First-principles data

Task: estimate the PET-OMAD-S (machine-learned potential) result for InBP2 in R3m.
Answer: arithmetic mean of the Voigt and Reuss shear moduli 44.06 GPa, E_Hill 113.3 GPa, elastic modulus C11 125.3 GPa, elastic modulus C12 50.54 GPa, elastic modulus C13 61.10 GPa and elastic modulus C33 229.7 GPa

Q: What does GGA-PBEsol give for GaScN2 in R-3m (on the lattice of GaAlN2)?
A: The arithmetic mean of the Voigt and Reuss shear moduli is 211.9 GPa, the E_Hill is 541.1 GPa, the elastic modulus C11 is 695.7 GPa, the elastic modulus C12 is 264.4 GPa and the elastic modulus C13 is 260.3 GPa.

Task: estimate the GGA-PBEsol result for CuAu-ordered Ga2PAs.
Answer: arithmetic mean of the Voigt and Reuss shear moduli 47.84 GPa, E_Hill 119.2 GPa, elastic modulus C11 150.7 GPa, elastic modulus C12 28.01 GPa and elastic modulus C13 55.53 GPa

Q: What does PET-OMAD-S (machine-learned potential) give for VIr3 in Pm-3m?
A: The arithmetic mean of the Voigt and Reuss shear moduli is 213.1 GPa, the E_Hill is 524.2 GPa, the elastic modulus C11 is 528.6 GPa, the elastic modulus C12 is 220.6 GPa, the elastic modulus C44 is 264.9 GPa and the maximum zone-centre phonon frequency ω_max of the modelled cell is 223.8 cm⁻¹.

Q: What does GGA-PBE give for Sr6SnPbO2 in Fm-3m?
A: The arithmetic mean of the Voigt and Reuss shear moduli is 34.87 GPa, the E_Hill is 82.27 GPa, the maximum zone-centre phonon frequency ω_max of the modelled cell is 301.8 cm⁻¹, the Poisson's ratio (Hill) is 0.180, the aggregate compressional wave velocity VP is 4.122 km s⁻¹ and the speed of sound (shear waves, polycrystal) is 2.576 km s⁻¹.

Experimentally, AlAs (F-43m) has a shear modulus of 44 GPa, a Young's modulus of 116 GPa, a C11 of 119.9 GPa (zincblende), a C12 of 57.5 GPa (zincblende) and a C44 of 59.5 GPa (zinc blende, 300 K).
Q: What does GGA-PBEsol give for cubic aluminium arsenide?
A: The arithmetic mean of the Voigt and Reuss shear moduli is 39.82 GPa, the E_Hill is 100.9 GPa, the elastic modulus C11 is 107.8 GPa, the elastic modulus C12 is 54.16 GPa and the elastic modulus C44 is 51.94 GPa.

In experiments on ZnS (F-43m), the shear modulus is 31.2 GPa (β), the Young's modulus is 74.5 GPa (Cleartran), the C11 is 104.62 GPa (β, single crystal), the C12 is 65.1 GPa (cubic, single crystal, 193 K), the C44 is 44.6 GPa (sphalerite, single crystal, 298 K) and the Poisson's ratio is 0.29 (sphalerite, CVD material).
Task: estimate the PET-OMAD-S (machine-learned potential) result for sphalerite (zinc(II) sulfide).
Answer: arithmetic mean of the Voigt and Reuss shear moduli 33.46 GPa, E_Hill 87.48 GPa, elastic modulus C11 102.5 GPa, elastic modulus C12 62.28 GPa, elastic modulus C44 47.07 GPa and Poisson's ratio (Hill) 0.307

Q: What does PBE+D3(BJ) give for NaZn3 in Pm-3m?
A: The arithmetic mean of the Voigt and Reuss shear moduli is 18.88 GPa, the E_Hill is 49.71 GPa, the elastic modulus C11 is 61.34 GPa, the elastic modulus C12 is 37.14 GPa, the elastic modulus C44 is 25.43 GPa and the Poisson's ratio (Hill) is 0.317.

Experiment gives ZnTe (F-43m) a shear modulus of 23.5 GPa, a Young's modulus of 61.1 GPa, a C11 of 71.34 GPa (cubic, single crystal, 298 K), a C12 of 40.78 GPa (cubic, single crystal, 298 K), a C44 of 31.2 GPa (cubic) and a Poisson's ratio of 0.3 (isotropic average of measured elastic constants).
Q: What does LDA give for cubic zinc telluride?
A: The arithmetic mean of the Voigt and Reuss shear moduli is 26.34 GPa, the E_Hill is 68.27 GPa, the elastic modulus C11 is 78.59 GPa, the elastic modulus C12 is 44.23 GPa, the elastic modulus C44 is 35.09 GPa and the Poisson's ratio (Hill) is 0.296.

Q: What does GGA-PBEsol give for TaNb2B6 in R-3m?
A: The arithmetic mean of the Voigt and Reuss shear moduli is 223.7 GPa, the E_Hill is 540.5 GPa, the maximum zone-centre phonon frequency ω_max of the modelled cell is 812.2 cm⁻¹, the TaB2–NbB2 mixing energy (P6/mmm endmembers as reference) is -3.574 meV per atom, the Poisson's ratio (Hill) is 0.208 and the aggregate compressional wave velocity VP is 8.317 km s⁻¹.

Task: estimate the GGA-PBEsol result for ScInN2 in P3m1 (biaxial ε∥ = +1.2%, (0001) plane).
Answer: arithmetic mean of the Voigt and Reuss shear moduli 45.27 GPa, E_Hill 121.5 GPa, elastic modulus C11 219.6 GPa, elastic modulus C12 120.1 GPa and elastic modulus C13 104.9 GPa

In the lab, BAs (cubic, F-43m) at ambient pressure shows a Young's modulus of 388 GPa (single crystal) and a C11 of 285 GPa (single crystal, 298 K). In the lab, BAs (zinc blende, F-43m) at ambient pressure shows a shear modulus of 128 GPa (single crystal, from measured elastic constants), a C12 of 79.5 GPa (single crystal, from C11 and literature bulk modulus) and a C44 of 149 GPa (single crystal, 300 K, picosecond ultrasonics with literature bulk modulus).
Q: What does GGA-PBEsol give for cubic boron monoarsenide in F-43m (under an applied pressure of 16 GPa)?
A: The arithmetic mean of the Voigt and Reuss shear moduli is 146.2 GPa, the E_Hill is 353.6 GPa, the elastic modulus C11 is 350.7 GPa, the elastic modulus C12 is 128.9 GPa and the elastic modulus C44 is 175.8 GPa.

In experiments on unstrained CdS (P63mc), the shear modulus is 15 GPa, the Young's modulus is 45 GPa and the Poisson's ratio is 0.364 (isotropic average of measured elastic constants).
Task: estimate the GGA-PBEsol result for zinc-blende CdS in F-43m (-1% biaxial strain in the (111) plane).
Answer: arithmetic mean of the Voigt and Reuss shear moduli 17.04 GPa, E_Hill 46.96 GPa, strain-induced change in total energy 1.567 meV per atom, mean in-plane stress (negative in compression) -0.970 GPa and Poisson's ratio (Hill) 0.378

Experiment gives Be (P63/mmc) a shear modulus of 147 GPa, a Young's modulus of 293 GPa (polycrystal, commercial sheet), a C11 of 292.3 GPa (single crystal, 298 K, adiabatic), a C12 of 26.7 GPa (hcp, single crystal, 298 K), a C13 of 14 GPa (hcp, single crystal) and a C33 of 336.4 GPa (hcp, single crystal, 298 K).
Task: estimate the GGA-PBEsol result for Be (beryllium) in P63/mmc.
Answer: arithmetic mean of the Voigt and Reuss shear moduli 158.4 GPa, E_Hill 333.6 GPa, elastic modulus C11 317.8 GPa, elastic modulus C12 31.41 GPa, elastic modulus C13 10.43 GPa and elastic modulus C33 380.2 GPa

Task: estimate the EAM (force field) result for B2 TaMo.
Answer: arithmetic mean of the Voigt and Reuss shear moduli 86.68 GPa, E_Hill 229.6 GPa, elastic modulus C11 312.4 GPa, elastic modulus C12 170.2 GPa, elastic modulus C44 98.97 GPa and Poisson's ratio (Hill) 0.324

Experiment gives CaF2 (Fm-3m) a shear modulus of 42.58 GPa (fluorite, 298 K, Hill average of single-crystal constants, pulse ultrasonic), a Young's modulus of 110 GPa, a C11 of 164.2 GPa (single crystal, 298 K), a C12 of 43.98 GPa (single crystal, 298 K) and a C44 of 33.8 GPa (298 K, ultrasonic pulse superposition).
Q: What does GGA-PBEsol give for CaF2 in Fm-3m?
A: The arithmetic mean of the Voigt and Reuss shear moduli is 42.08 GPa, the E_Hill is 108.8 GPa, the elastic modulus C11 is 166.0 GPa, the elastic modulus C12 is 48.21 GPa and the elastic modulus C44 is 33.51 GPa.

Task: estimate the PET-OMAD-S (machine-learned potential) result for B2 RhAl in Pm-3m (at 3 GPa).
Answer: arithmetic mean of the Voigt and Reuss shear moduli 104.8 GPa, E_Hill 268.3 GPa, elastic modulus C11 318.8 GPa, elastic modulus C12 146.5 GPa, elastic modulus C44 119.3 GPa and Poisson's ratio (Hill) 0.281

Task: estimate the GGA-PBEsol result for CdHgZnTe3 in P3m1.
Answer: arithmetic mean of the Voigt and Reuss shear moduli 16.18 GPa, E_Hill 43.20 GPa, elastic modulus C11 67.75 GPa, elastic modulus C12 31.98 GPa, elastic modulus C13 29.28 GPa and elastic modulus C33 77.13 GPa

Q: What does PET-OMAD-S (machine-learned potential) give for CaCd3O4 in Pm-3m?
A: The arithmetic mean of the Voigt and Reuss shear moduli is 57.33 GPa, the E_Hill is 149.9 GPa, the maximum zone-centre phonon frequency ω_max of the modelled cell is 393.2 cm⁻¹, the CdO–CaO mixing energy (Fm-3m endmembers as reference) is -11.37 meV per atom, the Poisson's ratio (Hill) is 0.307 and the aggregate compressional wave velocity VP is 5.426 km s⁻¹.

Q: What does GGA-PBEsol give for GaBAsSb in R3m (biaxial ε∥ = +2.4%, (0001) plane)?
A: The arithmetic mean of the Voigt and Reuss shear moduli is 54.87 GPa, the E_Hill is 130.3 GPa, the elastic modulus C11 is 143.7 GPa, the elastic modulus C12 is 28.35 GPa and the elastic modulus C13 is 26.99 GPa.

Q: What does PET-OMAD-S (machine-learned potential) give for HfAl3 (hafnium trialuminide) in Fmmm?
A: The arithmetic mean of the Voigt and Reuss shear moduli is 80.83 GPa, the E_Hill is 192.6 GPa, the elastic modulus C11 is 187.2 GPa, the elastic modulus C12 is 83.71 GPa, the elastic modulus C13 is 49.44 GPa and the elastic modulus C33 is 197.3 GPa.

Task: estimate the PET-OMAD-S+D3(BJ) (machine-learned potential) result for ZnSiN2 (zinc silicon nitride) in P3m1.
Answer: arithmetic mean of the Voigt and Reuss shear moduli 94.64 GPa, E_Hill 243.7 GPa, elastic modulus C11 330.5 GPa, elastic modulus C12 129.3 GPa, elastic modulus C13 98.65 GPa and elastic modulus C33 408.8 GPa

Q: What does GFN1-xTB (tight binding) give for In2PAs in R-3m?
A: The arithmetic mean of the Voigt and Reuss shear moduli is 40.80 GPa, the E_Hill is 107.2 GPa, the elastic modulus C11 is 155.4 GPa, the elastic modulus C12 is 48.52 GPa, the elastic modulus C13 is 85.34 GPa and the elastic modulus C33 is 112.5 GPa.

Measurements on GaN (F-43m) find a C11 of 285 GPa (4.7 K, picosecond acoustics). Measurements on GaN (F-43m) find a Young's modulus of 293 GPa (film, Berkovich nanoindentation), a C12 of 149 GPa (film, 515 nm, 295 K, surface Brillouin scattering) and a C44 of 157.7 GPa (film, 515 nm, 295 K, surface Brillouin scattering). Measurements on GaN (P63mc) find a shear modulus of 120 GPa (isotropic average).
Q: What does GGA-PBEsol give for cubic gallium(III) nitride?
A: The arithmetic mean of the Voigt and Reuss shear moduli is 106.4 GPa, the E_Hill is 268.5 GPa, the elastic modulus C11 is 270.1 GPa, the elastic modulus C12 is 146.8 GPa, the elastic modulus C44 is 153.3 GPa and the maximum zone-centre phonon frequency ω_max of the modelled cell is 667.8 cm⁻¹.

Q: What does PET-OMAD-S (machine-learned potential) give for LaScP2 in P4/mmm?
A: The arithmetic mean of the Voigt and Reuss shear moduli is 33.51 GPa, the E_Hill is 87.60 GPa, the maximum zone-centre phonon frequency ω_max of the modelled cell is 294.2 cm⁻¹, the LaP–ScP mixing energy (Fm-3m endmembers as reference) is 164.7 meV per atom, the Poisson's ratio (Hill) is 0.307 and the aggregate compressional wave velocity VP is 5.212 km s⁻¹.

Task: estimate the PET-OMAD-S (machine-learned potential) result for GaB3P4 in P-43m.
Answer: arithmetic mean of the Voigt and Reuss shear moduli 95.30 GPa, E_Hill 231.7 GPa, maximum zone-centre phonon frequency ω_max of the modelled cell 700.6 cm⁻¹, BP–GaP mixing energy (F-43m endmembers as reference) 196.9 meV per atom, Poisson's ratio (Hill) 0.216 and empirical Vickers hardness estimate 14.39 GPa

Q: What does GGA-PBE give for NaHF2 (sodium hydrogen fluoride) in R-3m?
A: The arithmetic mean of the Voigt and Reuss shear moduli is 10.94 GPa, the E_Hill is 29.40 GPa, the elastic modulus C11 is 42.09 GPa, the elastic modulus C12 is 16.39 GPa and the elastic modulus C13 is 24.66 GPa.

Task: estimate the GGA-PBEsol result for CsNa3F4 in Pm-3m.
Answer: arithmetic mean of the Voigt and Reuss shear moduli 17.24 GPa, E_Hill 44.34 GPa, maximum zone-centre phonon frequency ω_max of the modelled cell 338.6 cm⁻¹, Poisson's ratio (Hill) 0.286, aggregate compressional wave velocity VP 4.246 km s⁻¹ and speed of sound (shear waves, polycrystal) 2.324 km s⁻¹

Task: estimate the PET-MAD-S 1.6 (machine-learned potential) result for Sc2GaAlN4 in R3m.
Answer: arithmetic mean of the Voigt and Reuss shear moduli 145.7 GPa, E_Hill 360.6 GPa, elastic modulus C11 458.0 GPa, elastic modulus C12 135.7 GPa, elastic modulus C13 91.38 GPa and elastic modulus C33 506.2 GPa

Task: estimate the GGA-PBEsol result for GaAlN2 in R3m.
Answer: arithmetic mean of the Voigt and Reuss shear moduli 111.2 GPa, E_Hill 280.4 GPa, elastic modulus C11 381.4 GPa, elastic modulus C12 120.2 GPa and elastic modulus C13 85.62 GPa

Q: What does PET-OMAD-S (machine-learned potential) give for Al2PAs in P-4m2?
A: The arithmetic mean of the Voigt and Reuss shear moduli is 38.87 GPa, the E_Hill is 99.43 GPa, the elastic modulus C11 is 135.1 GPa, the elastic modulus C12 is 33.19 GPa, the elastic modulus C13 is 57.51 GPa and the elastic modulus C33 is 108.7 GPa.

Measurements on MgAgSb (I-4c2) find a Young's modulus of 55 GPa (polycrystal, nanostructure, indentation).
Q: What does PET-OMAD-S (machine-learned potential) give for half-Heusler magnesium silver antimonide (under an applied pressure of 6 GPa)?
A: The arithmetic mean of the Voigt and Reuss shear moduli is 20.79 GPa, the E_Hill is 57.92 GPa, the elastic modulus C11 is 103.0 GPa, the elastic modulus C12 is 83.69 GPa, the elastic modulus C44 is 34.48 GPa and the Poisson's ratio (Hill) is 0.393.